First-principles data

At the r2SCAN+rVV10 level, a (001) slab of alpha-TeVO$_4$ (12.1 Å thick) shows a largest spin moment on one atom of 0.844 μB. At the LDA level, a Nb-on-Ta substitution (Nb$_{Ta}$) in As4 Mo1 Ta1 (Cm) (1 in every 6 substituted) shows a density of states within about 0.4 eV of the Fermi level of 0.442 states/eV per atom. At the r2SCAN level, Hf$_2$AlC MAX phase shows a density of states within about 0.2 eV of the Fermi level of 0.285 states/eV per atom. According to r2SCAN, N substituting for C in Zr3V3C (Fd-3m) (1 in 4) has a lattice constant a of 12.19 Å, a mean distance from the doped site to its 6 nearest neighbours of 2.277 Å and a change in volume per atom of -0.663 %. At the WC level, Au substituting for Hg (site 2 of 2) in CdHg3Te4 (P-4m2) (1 in 12) shows a theoretical gap between filled and empty levels of 0.000 eV. According to rev-vdW-DF2, Al3 In1 Sr2 Zn4 (P-4m2) has a density of states within about 0.4 eV of the Fermi level of 0.379 states/eV per atom. At the r2SCAN level, PbGeSi7C (Pm) shows a volume of 20.0 Å³/atom. According to r2SCAN, a (001) slab of Ir1 P1 Te1 (P2$_1$/c) (9.1 Å thick) has a surface energy of 1.05 J/m2. According to PBEsol, a (001)-oriented film of Al1 Y1 (thickness of about 11 Å, with substitution of the outermost Al by In) has a density of states within about 0.2 eV of the Fermi level of 0.862 states/eV per atom. At the EV93 level, Au2 Bi1 Y2 (P4/mbm) shows a density of states within about 0.2 eV of the Fermi level of 0.575 states/eV per atom. According to r2SCAN, an Y-on-In substitution (Y$_{In}$) (6-fold site) in In3 Ni2 (P-3m1) (dopant: Y, 16.7%) has a lattice constant a of 4.506 Å, a lattice constant c of 5.223 Å, a mean distance from the doped site to its 6 nearest neighbours of 2.716 Å and a change in volume per atom of 4.384 %. At the HSE06 level, Ni substituting for P in Cu3PSe4 (Pmn21) (1 in 4) shows a theoretical widest gap near the Fermi level of 0.305 eV. When Cu3PSe4 (Pmn21) is measured, the optical gap is 1.4 eV (at room temperature, by diffuse reflectance, on a powder).